With HSE, we obtain for NaO3P (space group P31, No. 144) a computed band gap E_g of 6.90 eV.
Calculations on NiOsCu2Al6 (space group P3m1) with r²SCAN yield an enthalpy of formation of -0.42 eV atom⁻¹.
Calculations on PrZn3 (space group Pnma, No. 62) with GGA-PBE (remark: 4f moments left out) yield a net magnetic moment μ of 0.00 μB per atom.
Calculations on BaO2Sr (space group P63/mmc, No. 194) with HSEsol yield a computed direct gap E_g^dir of 4.28 eV, a calculated density of 5.89 g cm⁻³ and an energy relative to competing phases of 12 meV per atom.
With r²SCAN, we obtain for As2BaNa2Zn (space group Pmc21, No. 26) an enthalpy of formation of -0.81 eV atom⁻¹.
With r²SCAN, we obtain for AcBa2NbO6 (space group P21/c, No. 14) an enthalpy of formation of -3.25 eV atom⁻¹.
Calculations on MoO3V (space group R-3, No. 148) with r²SCAN+U yield a volume of 11.0 Å³/atom.
Calculations on Lu2H2TeSe (space group P3m1) with r²SCAN yield an enthalpy of formation of -1.34 eV atom⁻¹.
Calculations on BaPd2Ag2In (space group Cmmm) with r²SCAN yield a B_0 of 74 GPa.
Calculations on LiRuSn4 (space group I4/mcm, No. 140) with r²SCAN yield a calculated density of 7.80 g cm⁻³, an energy relative to competing phases of -23 meV per atom, an energy of cohesion of 3.71 eV atom⁻¹ and a N(E_F) of 0.37 per eV per atom.
Calculations on KFeZr2Se5 (space group P21/m) with r²SCAN yield a largest local moment of 3.06 μ_B, a μ_0M of 0.00 T and an E(lowest non-FM order) − E(FM) of -1 meV per magnetic atom.
With r²SCAN, we obtain for Mn2SbTe (space group Pnma) an enthalpy of formation of -0.31 eV atom⁻¹.
With r²SCAN, we obtain for S2SnTl (space group Fd-3m, No. 227) a calculated density of 6.47 g cm⁻³, an energy relative to competing phases of 98 meV per atom, an energy of cohesion of 3.22 eV atom⁻¹ and a N(E_F) of 0.59 per eV per atom.
In the lab, FeAsO4 (P21/c) shows an ordered moment of 4.01 μB (for Fe, 4.2 K, time-of-flight neutron powder diffraction). With r²SCAN+U, we obtain for FeAsO4 (space group Pc) a largest local moment of 3.84 μ_B, a μ_0M of 0.00 T and an E(lowest non-FM order) − E(FM) of -11 meV per magnetic atom.
Calculations on LiNa2Pd3 (space group P63/mmc, No. 194) with r²SCAN yield a volume of 17.4 Å³/atom.
As measured, MnNaO2 (β, Pmmn) has a density of 4.2 g/cm³. With r²SCAN+rVV10, we obtain for MnNaO2 (space group Cmcm, No. 63) a calculated density of 3.62 g cm⁻³ and an energy of cohesion of 4.56 eV atom⁻¹.